Computed values

- titanium dioxide-II (Pbcn, #60), uniaxial strain ∥ [001]: -0.8%: GFN1-xTB (tight binding) total energy per atom referenced to zero strain 0.389 meV per atom, uniaxial normal stress (compression negative) -1.734 GPa
- GaAl2BP4 (Cm, #8): SevenNet-l3i5 (machine-learned potential) V/N 18 Å^3/atom
- VCo2NiSi2 (Pmc21, #26), +2.4% (001) biaxial strain: PBE magnetization M 0.3 Bohr magnetons per atom
- Mn6IrPd (P-6m2, #187), uniaxial strain ∥ [0001]: -0.8%: PBE V/N 12 Å^3/atom
- 1T-NbS2 (P-3m1): PBE+D3(BJ) C13 11.82 GPa, C33 64.05 GPa, C44 23.70 GPa, Poisson's ratio νH in the Hill approximation 0.188
- WVS4 (P-6m2, #187): PBE+D3(BJ) lattice constant a 3.146 angstrom, c lattice constant 11.85 angstrom, density 5.935 g/cm³, mean nearest-neighbour distance 2.373 angstrom, shortest V nearest-neighbour distance 2.342 angstrom, longest V–X distance (X = first-shell neighbor) 2.342 angstrom
- zinc selenide (ZnSe), -2.25% (110) biaxial strain: PBEsol lowest zone-center optical phonon frequency (negative if imaginary) 216.1 cm-1
- BiGeSbTe4 (I-4m2, #119): r²SCAN (remark: doubtful: it includes the strain energy of another functional's geometry) formation energy 0.0 eV atom⁻¹
- In3Al2BN6 (P31m), -0.5% uniaxial strain along [0001]: PBE (remark: doubtful) one-third of the trace of the high-frequency dielectric tensor 7.160, directionally averaged long-wavelength refractive index 2.676
- InBNSb (P3m1, #156): SevenNet-0 (machine-learned potential) (remark: doubtful: it relaxed to a cell whose proportions differ from the given one's by over 8%) V/N 18 Å^3/atom
- rutile VO2 (P42/mnm), +2.4% biaxial strain in the (001) plane: PBE V/N 10 Å^3/atom; vs observed: unstrained VO2 (P42/mnm): volume 9.77 Å³/atom (diffraction)
- Li4Eu7Hg4Ge10 (Cmmm, #65): PBE+U magnetization M 2.0 Bohr magnetons per atom
- MgCd3Zn3Se7 (R3m, #160), +3% (0001) biaxial strain: PBEsol orientationally averaged effective hole mass (harmonic average) 1.136 m0, total energy per atom referenced to zero strain 12.36 meV per atom, ⟨σ∥⟩ (tension positive) 2.660 GPa
- WMoNi5Ir (Amm2, #38): PET-OMat-S (machine-learned potential) GH 96.85 GPa, Hill Young's modulus EH 256.7 GPa, Poisson's ratio νH in the Hill approximation 0.326, longitudinal wave velocity of the polycrystalline aggregate 5.411 km s⁻¹, aggregate shear-wave velocity VS 2.752 km s⁻¹, Debye characteristic temperature from elastic data 396.4 K
- Mg2SnTiO6 (P4/mmm, #123): rigid-ion Morse (force field) (remark: without LO-TO splitting) maximum zone-center phonon frequency (no LO-TO splitting) 867 cm-1
- Ag2In (P63/mmc): PBE V/N 20 Å^3/atom
- MnP-type platinum silicide: PBEsol electronic DOS in a window of about ±0.2 eV centered on the Fermi energy 0.232 states/eV per atom, GH 75.03 GPa, Hill Young's modulus EH 199.6 GPa
- ordered WGe0.2Si1.8 (Imm2, #44): PBEsol theoretical band gap Eg 0.0 eV
- PbHgSe2 (R-3m, #166): MACE-MPA-0 (machine-learned potential) V/N 27 Å^3/atom
- BaCuP (P63/mmc, #194): PBE electronic DOS in a window of about ±0.2 eV centered on the Fermi energy 0.152 states/eV per atom
- ordered InSe0.5S0.5 (P-6m2, #187): PBE0@PBE theoretical minimum direct band gap 1.736 eV
- Au3Cu2Ag3 (P-4m2), +1.5% biaxial strain in the (001) plane: MACE-MPA-0 (machine-learned potential) V/N 17 Å^3/atom
- LiCa4GaAs4 (Cm, #8): PBE GH 26.24 GPa, Hill Young's modulus EH 65.23 GPa
- BaHgF4 (R-3m, #166): GW (G0W0 from PBE) theoretical minimum direct band gap 4.622 eV
- 3R-silver indium oxide: r²SCAN GH 31.76 GPa, Hill Young's modulus EH 87.94 GPa, C11 180.7 GPa, C12 75.43 GPa, C13 86.96 GPa
- Sc2Ge2Te5 (P-3m1, #164): LDA theoretical minimum direct band gap 0.658 eV
- silver gallium sulfide (AgGaS2) (R3m, #160): PBEsol+D3 theoretical minimum direct band gap 0.712 eV; vs observed: AgGaS2 (I-42d): band gap 2.7 eV
- yttrium oxide (Y2O3) (P6/mmm, #191), initial structure: P321: GW (G0W0 from PBE) theoretical band gap Eg 3.4 eV; vs observed: Y2O3 (cubic, Ia-3): band gap 5.6 eV
- ordered CsCl0.5Br0.5 (C2/m, #12), +1.6% equibiaxial strain in (001), other strain components zero: HSE06@PBE theoretical band gap Eg 5.5 eV
- B2PN, nanosheet, uniaxial strain εxx = +1.6%, x ∥ shortest lattice vector: PBE E_vac − E_CBM 3.2 eV
- WCrB8 (C2/m), -1.5% biaxial strain in the (100) plane: LDA theoretical band gap Eg 0.0 eV
- PbGe2SiO8 (C2, #5): MACE-MPA-0 (machine-learned potential) lowest zone-center optical phonon frequency (negative if imaginary) 72.63 cm-1